formula; functional; volume [Å³ per atom]; measured
rhombohedral C60 polymer (carbon); r2SCAN+rVV10; 9.9; volume = 9.95 Å³/atom (diffraction)